{"formula": "EuY₁₇Ga₅SiO₃₆", "sg": "Cm", "xc": "DFT-r2SCAN", "volume [A^3/atom]": 13.3}
{"formula": "manganese gallium selenide (Mn₂Ga₂Se₅)", "sg": "P-3m1", "xc": "r²SCAN+rVV10", "area-normalized exfoliation energy [meV Å⁻²]": 16.3, "exfoliation energy without dispersion correction [meV Å⁻²]": 2.9}
{"formula": "Pd2Ag", "sg": "I4/mmm", "xc": "DFT-r2SCAN", "G [GPa]": 51, "elastic modulus [GPa]": 139}
{"formula": "Mg2Au3TaO6", "sg": "C2/m", "xc": "DFT-HSE06", "calculated minimum direct band gap [eV]": 2.11, "calculated fundamental gap including spin–orbit effects [eV]": 1.81}
{"formula": "Zn3BeS4", "sg": "R3m", "xc": "DFT-r2SCAN", "G [GPa]": 40, "elastic modulus [GPa]": 102}
{"formula": "cadmium ruthenium chloride (Cd₂RuCl₆)", "sg": "R-3", "xc": "r²SCAN+rVV10", "enthalpy of formation [eV atom⁻¹]": -1.16}
{"formula": "Ga3O3(PO4)", "sg": "R3m", "xc": "DFT-r2SCAN", "volume [A^3/atom]": 11.1, "experimental value": "volume 11.06 Å³/atom (293 K, diffraction)"}
{"formula": "Zr2GaSi3", "sg": "Pmma", "xc": "DFT-r2SCAN", "mass per unit volume [g/cc]": 5.46, "cohesive energy Ec [eV atom⁻¹]": 5.35, "DOS(EF) [per eV per atom]": 0.257}
{"formula": "aluminum niobium telluride (AlNbTe)", "sg": "P4/nmm", "xc": "DFT-r2SCAN", "mass per unit volume [g/cc]": 6.85, "energy relative to competing phases [meV/atom]": 188, "cohesive energy Ec [eV atom⁻¹]": 4.45, "DOS(EF) [per eV per atom]": 0.37}
{"formula": "potassium sodium barium oxide (K₂Na₄Ba₃O₆)", "sg": "P-3m1", "xc": "r²SCAN+rVV10", "mass per unit volume [g/cc]": 4.15, "energy relative to competing phases [meV/atom]": 25, "cohesive energy Ec [eV atom⁻¹]": 3.91}
{"formula": "Sc4HfN5", "sg": "Immm", "xc": "DFT-r2SCAN", "K0 [GPa]": 226}
{"formula": "CsCo20As6", "sg": "Cmmm", "xc": "DFT-r2SCAN", "G [GPa]": 63, "elastic modulus [GPa]": 159}
{"formula": "Mg₄B₆O₁₃", "sg": "I-43m", "xc": "DFT-HSE06", "electron Fermi-surface complexity factor calculated with the HSE06 hybrid functional": 1, "HSE06 conduction-band effective mass in the light-mass direction [m0]": 0.64, "HSE06 electron effective mass along the heaviest direction [m0]": 0.64, "assured HSE06 conduction-band complexity factor": 1, "assured electron DOS mass mde calculated with the HSE06 hybrid functional [m0]": 0.62, "min[E_CB2(k) − E_CB1(k)] for k near the CBM (HSE06, up to 5 eV) [eV]": 3.57}
{"formula": "intermetallic Ba₆Mg₁₉Al₄", "sg": "Immm", "xc": "DFT-r2SCAN", "remark": "the magnetic order is undecided", "maximum magnetic moment on an individual atom [μ_B]": 0.03, "saturation magnetization [T]": 0.01, "abs((N_↑ − N_↓)/(N_↑ + N_↓)) at EF [%]": 1}
{"formula": "YCdAsSe", "sg": "C2/m", "xc": "r²SCAN+rVV10", "K0 [GPa]": 54}
{"formula": "titanium molybdenum nitride (Ti₅Mo₂N₇)", "sg": "P-3m1", "xc": "DFT-r2SCAN", "calculated electronic band gap [eV]": 0.00}